With r²SCAN, we obtain for åkermanite (Ca₂MgSi₂O₇) a calculated band gap of 5.23 eV. When Ca2MgSi2O7 (P-421m) is measured, the optical gap is 7.0 eV (roughly, between 10 K and room temperature, from the excitation spectra of Eu²⁺).